1. IrCuAl2 (space group P4/mmm), -3% biaxial strain in the (100) plane, other dimensions held: PBEsol density of states within about 0.2 eV of the Fermi energy 0.276 states/eV per atom
2. Al3GaAs4 (space group Cc, No. 9): GFN1-xTB (tight binding) relative energy taking the Cm atomic ordering with 42% unlike-species pairs as zero -0.073 meV/atom
3. AlInCs2H6 (space group Fm-3m, No. 225): MACE-MPA-0 (machine-learned potential) average volume per atom 18 A^3/atom
4. Zn2SeTe (space group P3m1, No. 156): PET-MAD-S 1.6 (machine-learned potential) B0 53 GPa
5. Mo2GaLiO8 (space group P-1, No. 2), -2.4% (010) biaxial strain: r²SCAN (remark: doubtful: two programs disagree under PBEsol) b lattice parameter 7.202 angstrom, lattice parameter c 7.107 angstrom, out-of-plane strain normal to (010) 2.073 %; vs lab value: Mo2GaLiO8 (P-1): a = 6.723, b = 7.098, c = 7.258 Å (single crystal, 293 K, single-crystal diffraction, on the paper's own axes)
6. low cristobalite (SiO2): PBEsol relative energy vs. the P6522 polymorph -6.69 meV/atom
7. InBP2 (space group P-4m2, No. 115): RPBE+D3 (remark: without LO-TO splitting) maximum zone-center phonon frequency (no LO-TO splitting) 638 cm-1
8. SnC3O8 (space group C2, No. 5): r²SCAN formation energy per atom -1.1 eV per atom
9. TiWO4 (space group Cmmm, No. 65), under uniaxial strain of +3.6% in the [100] direction: PBE longest O bond length in the first coordination shell 2.028 angstrom, mean transverse normal strain -0.644 %
10. TiZrBa2O6 (space group P4/mmm, No. 123): PBE CBM effective mass 0.61 m_0
11. AuLi2Sb (space group F-43m, No. 216), under uniaxial strain of +2.4% in the [111] direction: r²SCAN (remark: doubtful) longest Au bond length in the first coordination shell 2.931 angstrom
12. PtCuAlAs (space group Pmn21): MACE-MPA-0 (machine-learned potential) (remark: doubtful: it relaxed to a cell whose proportions differ from the given one's by over 8%) average volume per atom 16 A^3/atom
13. Hf2Pb2P3Cl3 (space group P-6m2, No. 187): PBE ρ 6.987 g/cc, mean nearest-neighbour distance 2.722 angstrom, unit-cell parameter a 6.324 angstrom, lattice parameter c 6.660 angstrom, mean distance d_avg of the 7 nearest atoms from the Hf site 2.657 angstrom
14. Al3AsSb2 (space group Imm2, No. 44): PBE calculated energy band gap 1.0 eV
15. A15 V3Si (space group Pm-3n, No. 223), +2% (001) biaxial strain: PET-OMat-S (machine-learned potential) average volume per atom 13 A^3/atom; vs lab value: unstrained V3Si (Pm-3n): volume 13.24 Å³/atom (diffraction)
16. BiRh2Zr2Sb (space group R3m, No. 160): PW91 calculated energy band gap 1.0 eV
17. Pb4S2SeTe (space group Pmm2, No. 25): LDA (remark: doubtful: it includes the strain energy of another functional's geometry) formation energy per atom -0.4 eV per atom
18. Ho (space group P6_3/mmc, No. 194): MS2 density of states within about 0.2 eV of the Fermi energy 4.971 states/eV per atom, avg. Fermi velocity vF 0.906 10⁵ m/s, electron spin polarization in an energy window around EF -64.24 %, maximum local spin moment 3.538 μ_B; vs lab value: ordered moment 9.5 μB (hexagonal, for Ho, neutron diffraction)
19. rock-salt CaO (space group Fm-3m), +3% biaxial strain in the (001) plane, other dimensions held: rigid-ion Morse (force field) E_strained − E_unstrained 20.88 meV/atom, ⟨σ∥⟩ (tension positive) 7.412 GPa
20. Ni4AgCuSn2 (space group Pm), +3% shear strain between [001] and [010]: PBEsol density of states within about 0.2 eV of the Fermi energy 0.604 states/eV per atom, E_strained − E_unstrained 1.898 meV/atom, shear component of the stress tensor 1.463 GPa
21. MoRe2Zr (space group P2/m, No. 10), at 10 gigapascals: PBE density of states within about 0.2 eV of the Fermi energy 0.631 states/eV per atom, avg. Fermi velocity vF 5.734 10⁵ m/s
22. Li2Nb4O11 (space group C2/m), at 6 GPa: HSE06 calculated energy band gap 4.1 eV
23. Be (space group P6_3/mmc, No. 194), at 12 gigapascals: PET-OMAD-S (machine-learned potential) (remark: without LO-TO splitting) maximum zone-center phonon frequency (no LO-TO splitting) 786 cm-1
24. ZrTi3O8 (space group P1), -0.5% biaxial strain in the (001) plane: GFN1-xTB (tight binding) (remark: doubtful: it relaxed to a cell whose proportions differ from the given one's by over 8%) CBM effective mass 1.80 m_0
25. La8Te (space group P-62m, No. 189): PET-MAD-S 1.6 (machine-learned potential) average volume per atom 36 A^3/atom
26. Ga4TeSe3 (space group P-3m1, No. 164), P-3m1 ordering, 17% unlike pairs: PBE+D3(BJ) CBM effective mass 0.09 m_0
27. In2Sr4PN (space group Amm2, No. 38): PBE (remark: doubtful: the average over energy may be far from the value at the Fermi level itself, and can even change the other way) density of states within about 0.2 eV of the Fermi energy 0.501 states/eV per atom
28. SnGe3O8 (space group C2/m): SevenNet-l3i5 (machine-learned potential) average volume per atom 10 A^3/atom
29. AlInCu2O4 (space group C2/m, No. 12), +1% (001) biaxial strain: r²SCAN E_strained − E_unstrained 2.262 meV/atom, ⟨σ∥⟩ (tension positive) 3.062 GPa
30. Sr2HfFeO6 (space group Fm-3m), +1.6% biaxial strain in the (001) plane: AM05 calculated energy band gap 0.0 eV
31. TiWN2 (space group P-3m1), at 15 GPa: PBEsol density of states within about 0.2 eV of the Fermi energy 0.200 states/eV per atom
32. PbZnSeTe (space group Pmm2): HSE06 (remark: doubtful: so small a gap may close between the k-points) calculated energy band gap 0.1 eV